## wurtzite GaSb
PBE+D3(BJ) results
remark: doubtful: the gap is so narrow that the bands may be crossed or inverted
calculated minimum direct energy gap: 0.058 eV
measured: GaSb (P63mc): band gap 0.84 eV (nanostructure, monochromated valence EELS onset)

## Cd3STe2 [Cm, no. 8]
r²SCAN results
electron effective mass: 0.10 m_e

## MoNb2N3 [P-3m1]
PET-OMat-S (machine-learned potential) results
volume per atom: 10.7 Å^3/atom

## Ga3P2As [P3m1, no. 156], applied [11-20]–[0001] shear of +3%
GLLB-SC results
electron effective mass: 0.19 m_e

## GaS, ultrathin sheet, under an in-plane biaxial strain of +1.2%
PBE results
energy difference ΔE with respect to the unstrained lattice: 2.173 meV per atom
mean normal membrane stress (tension positive): 1.149 N/m

## AgIn [Pm-3m, no. 221]
PBE results
volume per atom: 21.8 Å^3/atom

## LiPtAuGa [F-43m, no. 216]
WC results
D(E) averaged from about 0.2 eV below to about 0.2 eV above EF: 0.329 states/eV per atom
mean Fermi speed: 10.03 10⁵ m/s

## MgPb3Zn2Te6 [P3m1, no. 156]
PBEsol results
volume per atom: 36.2 Å^3/atom